| Compound | Symmetry | Case | Method | Volume [Å³ per atom] | experimental value |
|---|---|---|---|---|---|
| Sn2S3Se | P3m1 | +1.5% biaxial strain in the (0001) plane | rev-vdW-DF2 | 24.2 | - |
| Mg2ZnO3 | P-3m1 | +2% uniaxial strain along [0001] | SevenNet-0 (machine-learned potential) | 9.9 | - |
| TiMoSi₄ | F222, no. 22 | -1% uniaxial strain along [100] | GGA-PBEsol | 13.4 | - |
| α-titanium nitride bromide | Pmmn, no. 59 | -3% uniaxial strain along [001] | MACE-MPA-0+D3(BJ) (machine-learned potential) | 17.6 | unstrained TiNBr (Pmmn): volume = 18.26 Å³/atom (diffraction) |